Computed values

Q: What does DFT (r2SCAN) give for AlBMo MAB phase?
A: The lattice constant a is 3.203 Å, the lattice constant b is 13.98 Å and the lattice constant c is 3.098 Å.
In experiments on it, a = 3.199, b = 13.922, c = 3.094 Å (single crystal, 293 K, single-crystal diffraction, on the paper's own axes).

Task: estimate the DFT (PBE) result for Sb at a substitutional site (SbS) in trigonal sulfur (S) (P3221, trigonal) (1 in 27).
Answer: net spin moment of the cell 0.999 μB and largest spin moment on one atom 0.311 μB

Q: What does DFT (r2SCAN) give for the (010) surface of monoclinic AlGa2Li3S3Se3 (Cm, monoclinic) (16.5 Å film)?
A: The calculated smallest direct gap is 1.693 eV.

Q: What does DFT (PBEsol) give for the (100) surface of tetragonal rutile vanadium dioxide (4.5 Å film)?
A: The surface energy is 0.84 J/m².

Q: What does rev-vdW-DF2 give for Li6SbAs (Amm2)?
A: The electron effective mass is 0.27 electron masses.

Q: What does revPBE give for rhombohedral AsFe2O6Sb (R3m, rhombohedral)?
A: The largest spin moment on one atom is 3.737 μB.

Task: estimate the rev-vdW-DF2 result for an ultrathin sheet of monoclinic BiGeSbTe4 (Cm, monoclinic) (1 layer).
Answer: cleavage energy 0.36 J/m²

Q: What does MACE-MPA-0 (machine-learned potential) give for a neutral Se vacancy (site 5 of 7) in Ga8TeSe7 (P3m1) (48-atom cell, from the pure elements) (remark: doubtful: it includes the strain energy of another functional's geometry)?
A: The formation energy is 2.55 eV.

Q: What does DFT (PBE) give for orthorhombic zirconium ruthenium oxide ZrRuO4 (Cmmm, orthorhombic)?
A: The largest spin moment on one atom is 0.971 μB.

Task: estimate the DFT (PBEsol) result for monoclinic Br2Cl4Li5Na (C2/m, monoclinic).
Answer: static dielectric constant 24.5

Q: What does DFT (PBE) give for the neutral P vacancy (VP) in rhombohedral potassium zinc phosphide K4ZnP2 (R-3m, rhombohedral) (under +1% of biaxial strain in the (0001) plane, 28-atom cell) (remark: doubtful)?
A: The net spin moment of the cell is 0.000 μB and the largest spin moment on one atom is 0.000 μB.

Task: estimate the SevenNet-0 (machine-learned potential) result for monoclinic manganese cobalt boride MnCo3B4 (Pm, monoclinic).
Answer: shear modulus (Hill average) 91.24 GPa, Young's modulus (Hill average) 248.1 GPa, highest zone-centre vibration of the computed cell 689.5 cm⁻¹, energy of mixing from CoB and MnB in the Pnma structure 18.78 meV/atom, Poisson's ratio (Hill average) 0.359 and longitudinal speed of sound in a polycrystal 7.563 km/s

Q: What does DFT (PBE) give for the (11-20) surface of rhombohedral Al4As2BiSb (R3m, rhombohedral) (4.3 Å film)?
A: The electron affinity is 3.58 eV.

Q: What does revTPSS give for a (0001) slab of silica (SiO2) (about 9 Å thick, with Se for the outermost O)?
A: The electron affinity is 3.91 eV.

Task: estimate the HSE03 result for an ultrathin sheet of rhombohedral Sb2SeTe2 (R3m, rhombohedral) (1 layer) (remark: doubtful).
Answer: electron affinity 4.57 eV

Q: What does DFT-LDA give for a P-on-Si substitution (PSi) (3-fold site) in monoclinic silicon carbide (SiC) (C2/m, monoclinic) (1 in 36)?
A: The calculated widest gap near the Fermi level is 0.253 eV and the calculated gap between filled and empty levels is 0.000 eV.
Experimentally, undoped SiC (phase not stated) has a band gap of 2.3 eV (298 K, one of two polymorphs).

Q: What does DFT (PBE) give for CuAl7 (Cmmm)?
A: The lattice constant a is 7.862 Å, the lattice constant b is 11.51 Å and the lattice constant c is 2.799 Å.

Task: estimate the PBE+D3(BJ) result for monoclinic SSeW (Pm, monoclinic).
Answer: calculated widest gap near the Fermi level 0.855 eV and calculated gap between filled and empty levels 0.855 eV
As measured, SSeW (P3m1) has an optical gap of 1.9 eV (film, 1 layer, 0 K, photoluminescence).

Task: estimate the PBE0 result for a neutral Mg vacancy (site 1 of 2) in Mg3Zn2O5 (R-3m) (40-atom cell) (remark: doubtful).
Answer: calculated widest gap near the Fermi level 3.508 eV and net spin moment of the cell 2 μB

Q: What does DFT (PBEsol) give for the (010) surface of monoclinic Ir-Rh-Pd compound IrRhPd2 (C2/m, monoclinic) (6.8 Å film)?
A: The mean distance to the nearest neighbour is 2.601 Å, the distance between the film's outermost nuclei is 5.487 Å and the shortest distance between two atoms is 2.505 Å.

Task: estimate the DFT (PBEsol) result for the neutral Si vacancy (VSi) (site 2 of 13) in rhombohedral GeSi13 (R3m, rhombohedral) (42-atom cell).
Answer: calculated gap between filled and empty levels 0.000 eV

Task: estimate the PET-MAD-S 1.6 (machine-learned potential) result for Si4Ge2CSn (Pm).
Answer: elastic Debye temperature 431.8 K

Task: estimate the PBE0 result for hexagonal tungsten molybdenum selenide WMo3Se8 (P-6m2, hexagonal).
Answer: calculated widest gap near the Fermi level 2.080 eV and calculated gap between filled and empty levels 2.080 eV

Q: What does DFT-LDA give for the (11-20) surface of GeSi3C3Sn (R3m) (6.7 Å film)?
A: The ionization energy is 4.66 eV.

Q: What does DFT (PBEsol) give for the (10-10) surface of wurtzite aluminum antimonide (P63mc, hexagonal) (3.8 Å film)?
A: The ionization energy is 5.25 eV.
When AlSb (phase not stated) is measured, the ionisation energy is 5.22 eV (photothreshold).

Task: estimate the GW (G₀W₀@PBE) result for cubic magnesium telluride (MgTe) (Fm-3m, cubic).
Answer: calculated band gap 1.14 eV
Experiment gives MgTe (phase not stated) a band gap of 3.5 eV (approximate).

Task: estimate the DFT (PBE) result for the (010) surface of TiSnO4 (Cmmm) (10.0 Å film) (remark: doubtful: it includes the strain energy of another functional's geometry).
Answer: surface energy 0.74 J/m²

Q: What does DFT (PBEsol) give for orthorhombic GePt2Si (Pmc21, orthorhombic)?
A: The density of states within about 0.4 eV of the Fermi level is 0.262 states/eV per atom.

Q: What does PBE+D3(BJ) give for Al substituting for Sn (site 2 of 2) in MgCdSn2O6 (R3) (25% Al)?
A: The net spin moment of the cell is 1 μB and the largest spin moment on one atom is 0.079 μB.

Q: What does hybrid DFT (HSE06) give for the (010) surface of orthorhombic bismuth selenoiodide (BiSeI) (Pnma, orthorhombic) (6.3 Å film)?
A: The electron affinity is 3.94 eV.
In experiments on BiSeI (Pnma), the electron affinity is 4.1 eV (film, UPS ionisation energy minus the measured optical gap).

Task: estimate the MACE-MPA-0 (machine-learned potential) result for the (100) surface of orthorhombic GeNiSiTi (Pmn21, orthorhombic) (5.8 Å film).
Answer: surface energy 1.28 J/m²

Q: What does LDA (VWN) give for the (111) surface of L12 Pt3V (13.6 Å film)?
A: The calculated band gap is 0.00 eV.